{"formula": "alpha-copper indium diselenide", "xc": "revPBE", "lattice constant a [Å]": 5.924, "lattice constant c [Å]": 11.921, "lab value": "a = 5.78 Å (chalcopyrite, 300 K)"}
{"formula": "MgBr2", "sg": "P-3m1", "xc": "LAK", "lattice constant a [Å]": 3.867, "lattice constant c [Å]": 6.302, "lab value": "a = 3.841 Å (CdI2 type)"}
{"formula": "beta-gallium(III) selenide", "sg": "Cc, no. 9", "xc": "PBEsol", "lattice constant a [Å]": 6.659, "lattice constant b [Å]": 11.674, "lattice constant c [Å]": 6.644, "cell angle β [degrees]": 108.83, "lab value": "a = 6.661, b = 11.652, c = 6.649 Å (X-ray powder diffraction, on the paper's own axes)"}
{"formula": "spinel CdCr2S4", "sg": "Fd-3m", "xc": "B3LYP", "lattice constant a [Å]": 10.427, "lab value": "a = 10.21 Å (spinel)"}
{"formula": "D022 tantalum trialuminide", "xc": "B3LYP", "lattice constant a [Å]": 3.858, "lattice constant c [Å]": 8.599, "lab value": "a = 3.84, c = 8.56 Å (DO22)"}
{"formula": "monoclinic arsenic telluride", "xc": "r2SCAN", "lattice constant a [Å]": 15.037, "lattice constant b [Å]": 4.030, "lattice constant c [Å]": 10.194, "cell angle β [degrees]": 94.02, "lab value": "a = 14.4 Å (300 K, on the paper's own axes)"}
{"formula": "orthorhombic ZnSb", "sg": "Pbca", "xc": "r2SCAN", "lattice constant a [Å]": 6.217, "lattice constant b [Å]": 7.734, "lattice constant c [Å]": 8.135, "lab value": "a = 6.205, b = 7.746, c = 8.103 Å (orthorhombic ZnSb, 300 K, powder XRD, on the paper's own axes)"}
{"formula": "spinel cadmium indium sulfide", "xc": "r²SCAN+rVV10", "lattice constant a [Å]": 10.872, "lab value": "a = 10.797 Å (spinel)"}
{"formula": "9R-barium ruthenate", "xc": "PBE", "lattice constant a [Å]": 5.790, "lattice constant c [Å]": 21.845, "lab value": "a = 5.747, c = 21.602 Å (9R)"}
{"formula": "nickel subsulfide (Ni3S2)", "sg": "R32, no. 155", "xc": "PBE0", "lattice constant a [Å]": 5.671, "lattice constant c [Å]": 7.040, "lab value": "a = 5.73 Å (α (low temperature, hR5))"}
{"formula": "Na2In2GeSe6", "sg": "Cc, no. 9", "xc": "r2SCAN", "lattice constant a [Å]": 12.735, "lattice constant b [Å]": 8.271, "lattice constant c [Å]": 12.939, "cell angle β [degrees]": 108.56}
{"formula": "AuTeI", "sg": "P21/c, no. 14", "xc": "PBE+D3", "lattice constant a [Å]": 7.025, "lattice constant b [Å]": 7.536, "lattice constant c [Å]": 7.433, "cell angle β [degrees]": 105.46, "lab value": "a = 7.313, b = 7.624, c = 7.255 Å (crystal structure determination, on the paper's own axes)"}
{"formula": "InSb2Se4Br", "sg": "C2/m, no. 12", "xc": "r2SCAN", "lattice constant a [Å]": 21.308, "lattice constant b [Å]": 4.022, "lattice constant c [Å]": 12.336, "cell angle β [degrees]": 119.38, "lab value": "a = 20.772, b = 4.002, c = 11.939 Å (293 K, X-ray diffraction, on the paper's own axes)"}
{"formula": "CsCl-type NiGa", "xc": "OFR2", "lattice constant a [Å]": 2.872, "lab value": "a = 2.87 Å (B2)"}
{"formula": "rock-salt germanium telluride", "xc": "r²SCAN+D4", "lattice constant a [Å]": 5.949, "lab value": "a = 6.01 Å (rocksalt)"}
{"formula": "Heusler Ni2MnSn", "xc": "HSE06", "lattice constant a [Å]": 6.058, "lab value": "a = 6.06 Å (diffraction)"}
{"formula": "YAP (yttrium orthoaluminate)", "xc": "MS2", "lattice constant a [Å]": 5.314, "lattice constant b [Å]": 7.373, "lattice constant c [Å]": 5.174, "lab value": "a = 5.329, b = 7.37, c = 5.178 Å (single crystal, single-crystal X-ray diffraction, on the paper's own axes)"}
{"formula": "gadolinium aluminate perovskite", "sg": "Pnma, no. 62", "xc": "B3LYP", "lattice constant a [Å]": 5.370, "lattice constant b [Å]": 7.498, "lattice constant c [Å]": 5.276, "lab value": "a = 5.305, b = 7.449, c = 5.254 Å (295 K, diffraction, on the paper's own axes)"}
{"formula": "sillenite-type bismuth silicon oxide", "xc": "rVV10", "lattice constant a [Å]": 10.242, "lab value": "a = 10.104 Å (sillenite, single crystal)"}
{"formula": "strontium lithium nitridoaluminate (LiSrAl3N4)", "sg": "P-1, no. 2", "xc": "PBE", "lattice constant a [Å]": 5.879, "lattice constant b [Å]": 7.527, "lattice constant c [Å]": 9.987, "cell angle α [degrees]": 83.65, "cell angle β [degrees]": 76.83, "cell angle γ [degrees]": 79.59}
{"formula": "sodium barium copper sulfide NaBa2Cu3S5", "sg": "C2/m, no. 12", "xc": "revPBE+D3", "lattice constant a [Å]": 16.236, "lattice constant b [Å]": 5.401, "lattice constant c [Å]": 10.287, "cell angle β [degrees]": 98.37}
{"formula": "Tl2CeP2S7", "sg": "P21/c", "xc": "optB86b-vdW", "lattice constant a [Å]": 9.213, "lattice constant b [Å]": 6.715, "lattice constant c [Å]": 20.412, "cell angle β [degrees]": 107.90}
{"formula": "Sr2ZnSn2OS6", "sg": "P-421m, no. 113", "xc": "PBE", "lattice constant a [Å]": 9.779, "lattice constant c [Å]": 6.411, "lab value": "a = 9.664, c = 6.33 Å (tetragonal)"}
{"formula": "yttrium molybdenum oxide Y2Mo4O15", "sg": "P21/c, no. 14", "xc": "HSE06+D3", "remark": "D3 may have made this false", "lattice constant a [Å]": 6.746, "lattice constant b [Å]": 9.532, "lattice constant c [Å]": 10.449, "cell angle β [degrees]": 105.66, "lab value": "a = 6.811, b = 9.583, c = 10.512 Å (monoclinic, single crystal, 293 K, single-crystal X-ray diffraction, on the paper's own axes)"}